First-principles data

2H-CuGaO<sub>2</sub> in P6<sub>3</sub>/mmc, #194 was studied in DFT-LDA (remark: doubtful), where its hole mass (harmonic mean over directions) equals 3.331 m_e.
Measurements on GaN (P63mc) at ambient pressure find a shear modulus of 118 GPa, a Young's modulus of 323 GPa (single crystal, 298 K), a C11 of 390 GPa (298 K) and a C12 of 145 GPa (single crystal, 300 K). Measurements on GaN (wurtzite, P63mc) at ambient pressure find a C13 of 106 GPa. wurtzite GaN in P6<sub>3</sub>mc, #186 (at p = 12 GPa) was studied in DFT (PBEsol), where its shear modulus (Hill average) equals 107.1 GPa, its Young's modulus (Hill average) equals 279.7 GPa, its elastic constant C11 equals 395.9 GPa, its elastic constant C12 equals 181.9 GPa and its elastic constant C13 equals 141.4 GPa.
Within r2SCAN+D3(BJ)-ATM, WSiC<sub>2</sub> in P3m1, #156 is found to have a theoretical band gap of 0.00 eV.
As measured, unstrained GeO2 (argutite, P42/mnm) has a bulk modulus of 258 GPa (isothermal). rutile GeO2 in P42/mnm (+1.5% biaxial strain in the (001) plane) was studied in DFT (PBEsol), where its bulk modulus equals 199 GPa.
NbFeAs in F-43m was studied in DFT (PBEsol), where its bulk modulus equals 209 GPa.
KCuTe in P4/nmm, #129 was studied in DFT (PBEsol), where its formation energy equals -0.50 eV per atom.
Experimentally, CaS (Fm-3m) has a highest zone-centre phonon of 229 cm⁻¹ (single crystal, infrared reflection). oldhamite (CaS) was studied in DFT (PBEsol) (remark: without LO-TO splitting), where its highest zone-center phonon frequency equals 230 cm⁻¹.
Experimentally, Sr (Fm-3m) has a shear modulus of 6.08 GPa (fcc, 298 K, annealed), a Young's modulus of 15.69 GPa (fcc), a C11 of 14.7 GPa (single crystal, 298 K), a C12 of 9.9 GPa (single crystal, 298 K), a C44 of 9.9 GPa (from measured phonon spectra) and a Poisson's ratio of 0.284. Within DFT (PBEsol), Sr in Fm-3m, #225 is found to have a shear modulus (Hill average) of 6.45 GPa, a Young's modulus (Hill average) of 16.53 GPa, an elastic constant C11 of 15.71 GPa, an elastic constant C12 of 11.01 GPa, an elastic constant C44 of 12.33 GPa and a Poisson's ratio (Hill average) of 0.281.
In experiments on YRu2Ge2 (I4/mmm), the volume is 17.56 Å³/atom (diffraction). Within DFT-LDA, YRu<sub>2</sub>Ge<sub>2</sub> in I4/mmm, #139 is found to have a volume of 16.9 Å³ per atom.
ZrVC<sub>2</sub> in P4/mmm, #123 was studied in PET-OMat-S (machine-learned potential), where its lowest optical phonon at the zone centre (negative if imaginary) equals 203.3 cm⁻¹.
Within DFT (PBEsol), Ni<sub>2</sub>Ga<sub>3</sub> in P-3m1, #164 is found to have a resistivity times mean free path, ρλ (along c) of 17.61 10⁻¹⁶ Ω m².
NbCo<sub>2</sub>Ga in P4/mmm, #123 was studied in MACE-MPA-0 (machine-learned potential), where its bulk modulus equals 182 GPa.